Simulation summary

| formula | symmetry | system | method | atomic volume [A^3/atom] | experimental value |
|---|---|---|---|---|---|
| CaMnPb2 | I-4m2 | - | PBE | 27.0 | - |
| Mg6ZnSe7 | R-3m | - | MACE-MPA-0 (machine-learned potential) | 20.6 | - |
| In3Ga2BN6 | P3m1 | - | PET-OMAD-S (machine-learned potential) | 12.5 | - |
| cubic Fe3NTi | Pm-3m, no. 221 | - | PBEsol | 10.3 | - |
| orthorhombic CN4Ta2W3 | Amm2, no. 38 | - | PBEsol | 10.3 | - |
| TiSnSi2O8 | Immm | - | SevenNet-0 (machine-learned potential) | 9.7 | - |
| hexagonal Ti | P6/mmm, no. 191 | - | SCAN | 17.0 | Ti (P63/mmc): volume 17.64 Å³/atom (diffraction) |
| rhombohedral ordered Ga0.75Al0.25As | R3m, no. 160 | - | PBE | 24.1 | - |
| monoclinic HfO6RuSr2 | C2/m, no. 12 | +1.5% biaxial strain parallel to (001) | r2SCAN | 13.1 | - |
| Sc2In | P63/mmc | -3.6% biaxial strain in the (10-10) plane | WC | 21.5 | - |
| K2NiF4-type O4Sr2Zr | - | - | rigid-ion Morse (force field) | 15.8 | - |
| tetragonal ordered Rb0.5Na0.5PbCl3 | P4/mmm, no. 123 | - | LDA | 33.2 | - |